Calculated properties

When FeIr4In3 (P4/mmm) is calculated with PBEsol, the C13 is 193.0 GPa, the C33 is 263.4 GPa, the C44 is 95.38 GPa, the maximum atom-resolved spin moment is 3.204 μB, the Hill-averaged Poisson ratio is 0.347 and the vL (polycrystal) is 4.486 km s⁻¹.

We ran PBEsol on Ba₂Co₃Sb₂O₂ (#139) and found that its mass per unit volume is 7.136 g cm⁻³, its average nearest-neighbor distance is 2.339 angstrom, its a-axis lattice constant is 3.939 angstrom, its cell length c is 21.81 angstrom and its mean first-shell distance at the Co site is 2.491 angstrom.

We ran HSE06@PBE on Ba₃SnHf₂O₉ (#123) (external pressure of 1.5 GPa) and found that its calculated band gap Eg is 4.39 eV.

We ran HSE06+D3(BJ) on AsOF (#4) and found that its electron effective mass is 1.06 m_0.

When La₂Co₂Si (#166) is calculated with MACE-MPA-0 (machine-learned potential) (remark: doubtful: the cell is unstable against strain in DFT), the C44 is 10.67 GPa, the Hill-averaged Poisson ratio is 0.312, the vL (polycrystal) is 3.698 km s⁻¹, the speed of sound (shear waves, polycrystal) is 1.933 km s⁻¹ and the Debye temperature from elastic constants is 227.2 K.

We ran WC on PbBi₂O₆ (#162) and found that its electron effective mass is 0.36 m_0.

We ran r²SCAN on Mg4Au3Pb (R-3m) and found that its calculated band gap Eg is 0.00 eV.

We ran HSE06+D3(BJ) on C₁₆H₄Cl₄N₄ (#2) (biaxial ε∥ = -0.5%, (010) plane) and found that its calculated smallest direct gap is 2.311 eV.

We ran OFR2 on Sr₂TcO₄ (#139) (remark: doubtful: it includes the strain energy of another functional's geometry) and found that its E_f is -2.43 eV per atom.

When silicon monotelluride (#36) (+1.5% uniaxial strain parallel to [001]) is calculated with SCAN0, the calculated band gap Eg is 1.69 eV. As measured, unstrained SiTe (amorphous) has an optical gap of 1.24 eV (mobility edge to mobility edge transition, pump-probe reflectivity).

When SnNi3S4 (P-43m) is calculated with r²SCAN, the E_f is -0.09 eV per atom.

When VTl₂F₄ (#139) is calculated with HSE06, the maximum atom-resolved spin moment is 2.693 μB.

We ran PBEsol on TiV₂MoO₆ (#146) and found that its maximum atom-resolved spin moment is 1.504 μB.

We ran PBEsol+SOC on Cd2SSe (P3m1) and found that its calculated band gap Eg is 0.54 eV.

When Ge₅SSe₃Te (#107) is calculated with mBEEF (remark: doubtful: it includes the strain energy of another functional's geometry), the E_f is -0.05 eV per atom.

When ordered In₀.₂₅Al₀.₇₅P (#156) is calculated with rev-vdW-DF2, the E_f is -0.52 eV per atom.

We ran MACE-MPA-0 (machine-learned potential) on ThSnTe₃ (#11) and found that its lowest zone-centre optic mode frequency (negative when imaginary) is 36.62 cm⁻¹.

When Hg3Be5S7Se (P3m1) (+0.8% biaxial strain in the (10-10) plane) is calculated with PBEsol, the strain energy per atom is 1.060 meV per atom and the half-trace of the in-plane stress tensor (compression negative) is 1.215 GPa.

When In2Ga2Te3S3 (Cm) is calculated with PBEsol+D3, the atomic volume is 26.2 Å^3/atom.

We ran rVV10 on C6H8FNTe2 (P41) and found that its E_f is -0.03 eV per atom.

When Ti₅W₄Ir (#123) is calculated with HSE06 (remark: without LO-TO splitting), the highest-frequency Γ mode without LO–TO splitting is 338 cm⁻¹.

When ordered Cd₀.₂₅Mg₀.₇₅O (#25) is calculated with MACE-MPA-0 (machine-learned potential), the lowest zone-centre optic mode frequency (negative when imaginary) is 86.13 cm⁻¹.

When C40 TiSi2 (P6222) (+1.5% uniaxial strain along [1-100]) is calculated with revTPSS, the calculated band gap Eg is 0.00 eV. In experiments on unstrained TiSi2 (ε), the band gap is 0 eV (metallic, no gap).

When Zr₇TaSi₈ (#8) is calculated with PBEsol, the E_f is -0.96 eV per atom.

We ran SCAN on Li4Zn3 (P6/mmm) (remark: doubtful: it includes the strain energy of another functional's geometry) and found that its ΔE (vs. I4/mmm phase) is -71.92 meV per atom.

When ScPd₂ (#227) is calculated with PBEsol, the lowest zone-centre optic mode frequency (negative when imaginary) is -67.45 cm⁻¹.

When silicon (#12) is calculated with r2SCAN0, the atomic volume is 20.7 Å^3/atom. Measurements on Si (Fd-3m) find a volume of 20.02 Å³/atom (diffraction).

We ran HSE06 on Na₂ScBiSe₂S₂ (#10) and found that its minimum first-shell distance around Se is 2.743 angstrom and its d_max from Se to its first coordination shell is 2.975 angstrom.

We ran r²SCAN on Fe₅RuPd₄ (#65) and found that its near-Fermi-level density of states (DOS, window half-width ≈ 0.2 eV) is 0.784 states/eV per atom, its DOS spin polarization near EF is -31.93 % and its maximum atom-resolved spin moment is 3.168 μB.

We ran MACE-MPA-0 (machine-learned potential) on Pb₃Te₂Br₂ (#12) and found that its lowest zone-centre optic mode frequency (negative when imaginary) is 37.29 cm⁻¹.

When Fe2Pd3Pt3 (Fmmm) is calculated with HSE06, the calculated band gap Eg is 0.00 eV.

When a two-dimensional structure of titanium trichloride (+4% uniaxial strain along the shortest lattice vector, other dimensions fixed) is calculated with PBEsol, the near-Fermi-level density of states (DOS, window half-width ≈ 0.2 eV) is 0.558 states/eV per atom, the DOS spin polarization near EF is 99.94 %, the maximum atom-resolved spin moment is 0.831 μB, the strain energy per atom is 3.553 meV per atom and the 2D uniaxial stress σ (positive in tension) is 1.277 N/m.